First-principles data

BaNiO3 (space group P63mc) by GGA-PBEsol -> volume per atom 13.0 A^3/atom; vs experiment: volume = 13.20 Å³/atom (diffraction)
Ir<sub>2</sub>Pt (space group P-3m1, #164), palladium on the platinum site (PdPt), site fraction 1/9 by GGA-PBEsol -> DOS near E<sub>F</sub> (about ±0.4 eV) 1.157 states/eV per atom
ordered Cd<sub>0.5</sub>Hg<sub>0.5</sub>Te (space group P3m1, #156), bismuth on the tellurium site (BiTe) (site 4 of 6), site fraction 1/24 by HSE (remark: doubtful) -> total spin moment per cell 0.000 μ_B, largest on-site spin moment 0.000 μ_B
red lead (Pb<sub>3</sub>O<sub>4</sub>), selenium on the oxygen site (SeO) (site 2 of 2), site fraction 1/16 by mBEEF -> calculated largest gap near E<sub>F</sub> 1.433 eV, calculated highest occupied to lowest unoccupied eigenvalue gap 1.433 eV; vs experiment: undoped Pb3O4 (red lead, P42/mbc): band gap = 2.14 eV
CsAsH<sub>2</sub> (space group Cm, #8) by WC -> m<sub>e</sub>* 0.41 m₀
Nb<sub>4</sub>Pt (space group Fmmm, #69), (100)-oriented surface, 6.9-Å-thick slab by r2SCAN+SOC -> work function φ 3.76 eV
Mn<sub>2</sub>CrCGe (space group I4/mcm, #140) by HSE -> calculated band gap 0.00 eV
Hf4BiAsP2 (space group P-6m2), Y substituting for Hf (3-fold site), 1 in 16 by r2SCAN+SOC -> DOS near E<sub>F</sub> (about ±0.4 eV) 0.313 states/eV per atom
Sb<sub>6</sub>S<sub>4</sub>Te<sub>5</sub>, 2D slab by GGA-PBEsol (remark: doubtful) -> IP 5.09 eV
VIrAl<sub>2</sub> (space group Fm-3m, #225) by PBEsol+DMFT -> maximum PM-phase persistent d-shell moment 2.683 μ_B, max. d-shell μ<sub>inst</sub> 3.014 μ_B
cubic antiperovskite Ca3GeO (space group Pm-3m), Te substituting for Ge, 1 in 8 by optPBE-vdW (remark: doubtful: the k-mesh, or the interpolation on it, may be too coarse) -> energy of substitution -0.37 eV
LiInI<sub>4</sub>O<sub>12</sub> (space group P-1, #2), 2D slab, 1-layer-thick film by rVV10 -> calculated minimum direct energy gap 3.129 eV; vs experiment: bulk LiInI4O12 (P-1): band gap = 4.27 eV (optical diffuse reflectance)
SrRh<sub>2</sub>Zn<sub>2</sub> (space group Fmmm, #69), cadmium on the zinc site (CdZn) (5-fold site), site fraction 1/12 by r²SCAN -> DOS near E<sub>F</sub> (about ±0.4 eV) 0.574 states/eV per atom
Y<sub>2</sub>PTe (space group R3m, #160) by r²SCAN -> lattice parameter a 4.081 angstrom, lattice constant c 21.70 angstrom
Sr<sub>2</sub>Ag<sub>2</sub>ZrS<sub>5</sub> (space group C2/m, #12), neutral strontium vacancy (VSr), 30-site supercell, all Δμ = 0 relative to the elemental phases by GGA-PBEsol -> E<sub>form</sub> 5.57 eV
In<sub>3</sub>Ga<sub>3</sub>AlAs<sub>7</sub> (space group P1, #1) by HSE -> calculated largest gap near E<sub>F</sub> 0.897 eV, calculated highest occupied to lowest unoccupied eigenvalue gap 0.897 eV
YAg<sub>5</sub> (space group F-43m, #216), zinc on the silver site (ZnAg) (6-fold site), site fraction 1/20 by HSE -> DOS near E<sub>F</sub> (about ±0.4 eV) 0.417 states/eV per atom
YScZnIn (space group F-43m, #216), (110)-oriented surface, 5.0-Å-thick slab by GGA-PBEsol -> calculated band gap 0.00 eV
SrPtIn (space group P31m), Pb substituting for In, 1 in 9 by OFR2 (remark: doubtful: it includes the strain energy of another functional's geometry) -> energy of substitution 0.23 eV
CoTi<sub>2</sub>Ge<sub>2</sub> (space group P4/mbm, #127), (100)-oriented surface, 6.1-Å-thick slab by HSE (remark: doubtful: it includes the strain energy of another functional's geometry) -> γ<sub>surf</sub> 1.84 J/m^2
BaSe<sub>2</sub>O<sub>5</sub> (space group C2/c, #15) by r2SCAN+D3(BJ) -> volume per atom 16.4 A^3/atom
MgBeC<sub>2</sub>N<sub>4</sub> (space group C222, #21) by r²SCAN -> volume per atom 11.6 A^3/atom
Ti<sub>3</sub>MoNi<sub>2</sub> (space group P4/mmm, #123), (110)-oriented surface, 6.6-Å-thick slab by r2SCAN+rVV10 -> work function φ 4.46 eV
As<sub>2</sub>Se<sub>3</sub> (space group C2/m, #12) by r2SCAN+rVV10 -> lattice parameter a 13.68 angstrom, length of lattice vector b 3.733 angstrom, lattice constant c 9.498 angstrom; vs experiment: a = 13.37, b = 3.73, c = 9.31 Å (powder, diffraction, on the paper's own axes)